DFT results

compound; space group; case; method; calculated band gap Eg [eV]; experiment
Ba₂La₂NaAgS₆; Amm2; -; PBE0; 3.54; -
MnTe; I-4m2; -; DFT (LDA); 1.18; MnTe (NiAs type, P63/mmc): band gap 1.3 eV
IrSn₂; Fm-3m; -; TM; 0.00; band gap 0 eV (a metal, no gap)
Cu2HgSnS4; I-42m; -0.75% biaxial strain in the (001) plane; optB88-vdW; 0.00; unstrained Cu2HgSnS4 (I-42m): band gap 0.9 eV (powder, diffuse reflectance)
CrIr₂Zn; Cmmm; -; DFT-HSE06; 0.00; -
GdCuO₂; P6₃/mmc; -2% biaxial strain in the (0001) plane; DFT-PBEsol; 2.16; -
Ba₂Mg₃Al; R-3m; -; HISS; 0.00; -
Ra₄S₃O; C2/m; -; DFT-r2SCAN; 2.46; -
ordered CuIn₀.₅Ga₀.₅Se₀.₅S₁.₅; Cm; -; DFT-HSE06; 1.28; -
IrCo3GeSi3; R3; -; N12; 0.00; -
TiV2Ga3; Cmmm; +2.4% uniaxial strain along [010]; DFT-PBEsol; 0.00; -
Nb₂RuNiSn₂; I-42d; -; MS0; 0.32; -